| compound | space group | case | method | result | observed |
|---|---|---|---|---|---|
| Hf3Ta4NbC8 | Cm | - | r2SCAN | a-axis length 5.537 angstrom; cell parameter along the b axis 3.197 angstrom; c 21.03 angstrom | - |
| orthorhombic potassium niobate | - | - | HSE06 | a-axis length 3.945 angstrom; cell parameter along the b axis 5.720 angstrom; c 5.755 angstrom | a = 3.971, b = 5.697, c = 5.72 Å (diffraction, on the paper's own axes) |
| SrAgSi | I-4m2 | Pd_Ag, 1 in 10 | r2SCAN | a-axis length 4.468 angstrom; c 15.02 angstrom; average of the 3 shortest interatomic distances from the doping site 2.540 angstrom; ΔV_atom/V_atom -0.518 % | - |
| CoNiZnGe | F-43m | - | r2SCAN | a-axis length 5.743 angstrom; density 8.965 g cm⁻³; mean nearest-neighbour (NN) spacing 2.487 angstrom; shortest nearest-neighbor distance 2.487 angstrom | - |
| Cu2HgSiSe4 | Pmn21 | Mo substituting for Cu, 1 in 8 | r2SCAN | a-axis length 8.149 angstrom; cell parameter along the b axis 6.830 angstrom; c 6.612 angstrom; average of the 4 shortest interatomic distances from the doping site 2.449 angstrom; ΔV_atom/V_atom 2.095 % | - |
| Ru2Co | P-3m1 | - | r2SCAN | a-axis length 2.652 angstrom; c 6.362 angstrom | - |
| epsilon-tricobalt nitride | - | Br_N, 1 in 6 | PBEsol | a-axis length 4.681 angstrom; c 4.188 angstrom; average of the 6 shortest interatomic distances from the doping site 2.170 angstrom; ΔV_atom/V_atom 7.754 % | - |
| Ca2MgO3 | P-3m1 | - | HSE06 | a-axis length 3.258 angstrom; c 7.996 angstrom | - |
| strontium indate (SrIn2O4) | Fd-3m | N_O, 1 in 16 | r2SCAN | a-axis length 9.490 angstrom; average of the 4 shortest interatomic distances from the doping site 2.266 angstrom; ΔV_atom/V_atom 0.636 % | - |
| Zr2V2C3N | C2/m | - | r2SCAN | a-axis length 5.476 angstrom; cell parameter along the b axis 3.160 angstrom; c 10.10 angstrom; density 6.464 g cm⁻³; mean nearest-neighbour (NN) spacing 2.184 angstrom; mean interatomic distance between zirconium and its 6 nearest neighbouring atoms 2.270 angstrom | - |
| YAlSn2 | P4/mmm | - | r2SCAN | a-axis length 4.597 angstrom; c 4.479 angstrom | - |
| Sc3Zr | C2/m | Lu_Sc (site 1 of 3), 1 in 24 | r2SCAN | a-axis length 6.539 angstrom; cell parameter along the b axis 6.538 angstrom; c 9.655 angstrom; average of the 12 shortest interatomic distances from the doping site 3.271 angstrom; ΔV_atom/V_atom 0.496 % | - |
| half-Heusler CePtBi | - | - | PBEsol | a-axis length 6.763 angstrom; density 11.69 g cm⁻³; mean nearest-neighbour (NN) spacing 2.928 angstrom; shortest nearest-neighbor distance 2.928 angstrom | - |
| ScIn3Ga4N8 | Pm | - | r2SCAN | a-axis length 5.852 angstrom; cell parameter along the b axis 3.356 angstrom; c 10.81 angstrom | - |
| SrCaZnP2 | Cmc2_1 | - | r2SCAN | a-axis length 4.151 angstrom; cell parameter along the b axis 16.20 angstrom; c 6.958 angstrom | - |
| YB2C2 | P4/mbm | - | r2SCAN | a-axis length 5.337 angstrom; c 3.584 angstrom | a = 5.351, c = 3.561 Å (powder X-ray diffraction) |
| CuBi | - | two-dimensional (2D) nanosheet | r2SCAN | a-axis length 4.241 angstrom; cell parameter along the b axis 5.127 angstrom; thickness excluding van der Waals radii 4.975 angstrom | - |
| Ba4PbSn3O12 | Im-3m | Ge_Sn, 1 in 6 | r2SCAN | a-axis length 8.288 angstrom; average of the 6 shortest interatomic distances from the doping site 1.963 angstrom; ΔV_atom/V_atom -1.861 % | - |
| GaB3N3P | P3m1 | - | HSE06 | a-axis length 2.882 angstrom; c 9.608 angstrom; density 4.209 g cm⁻³; mean nearest-neighbour (NN) spacing 1.670 angstrom; shortest nearest-neighbor distance 1.547 angstrom | - |
| WAlN2 | P3m1 | - | r2SCAN | a-axis length 3.017 angstrom; c 11.28 angstrom | - |
| BaAuSbSe3 | P2_1/m | - | r2SCAN | a-axis length 8.549 angstrom; cell parameter along the b axis 4.104 angstrom; c 10.15 angstrom; density 6.857 g cm⁻³; mean nearest-neighbour (NN) spacing 2.753 angstrom; lattice angle β of the conventional cell 109.5 degrees | - |
| NbSn2S6 | C2/m | In_Sn, 1 in 12 | r²SCAN+D3(BJ) | a-axis length 13.31 angstrom; cell parameter along the b axis 3.566 angstrom; c 8.699 angstrom; average of the 6 shortest interatomic distances from the doping site 2.632 angstrom; ΔV_atom/V_atom 0.332 % | - |
| Ta8Zn | - | slab cut parallel to the (110) plane, about 14 Å thick | PBEsol | a-axis length 3.381 angstrom; cell parameter along the b axis 13.57 angstrom; mean nearest-neighbour (NN) spacing 2.760 angstrom; thickness excluding van der Waals radii 11.18 angstrom | - |
| Cu2InAlS4 | I-42m | Zn_Cu, 1 in 8 | r2SCAN | a-axis length 5.488 angstrom; c 10.63 angstrom; average of the 4 shortest interatomic distances from the doping site 2.348 angstrom; ΔV_atom/V_atom 1.815 % | - |
| LaNi2Al5 | Immm | - | r2SCAN | a-axis length 4.014 angstrom; cell parameter along the b axis 7.011 angstrom; c 9.663 angstrom | - |
| Si5C | P-4m2 | B_C, 1 in 8 | r2SCAN | a-axis length 3.586 angstrom; c 15.40 angstrom; average of the 4 shortest interatomic distances from the doping site 2.081 angstrom; ΔV_atom/V_atom 0.639 % | - |
| LiAgCl2 | P-4m2 | - | HSE06 | a-axis length 4.053 angstrom; c 5.831 angstrom | - |
| YPt6B2 | P-31m | C_B, 1 in 6 | r2SCAN | a-axis length 5.550 angstrom; c 5.508 angstrom; average of the 6 shortest interatomic distances from the doping site 2.107 angstrom; ΔV_atom/V_atom -0.180 % | - |
| CaAl2Se4 | Cccm | In_Al, 1 in 12 | r2SCAN | a-axis length 6.278 angstrom; cell parameter along the b axis 10.70 angstrom; c 10.70 angstrom; average of the 4 shortest interatomic distances from the doping site 2.577 angstrom; ΔV_atom/V_atom 0.936 % | - |
| Li2MnSiO4 | Pmn21 | - | r2SCAN | a-axis length 6.291 angstrom; cell parameter along the b axis 5.340 angstrom; c 4.966 angstrom | a = 6.313, b = 5.368, c = 4.968 Å (295 K, diffraction, on the paper's own axes) |
| Cs2Sn2O3 | R-3m | - | r2SCAN | a-axis length 6.245 angstrom; c 16.33 angstrom | - |
| BaPdSi | P2_13 | - | r2SCAN | a-axis length 6.703 angstrom | a = 6.666 Å (powder X-ray diffraction) |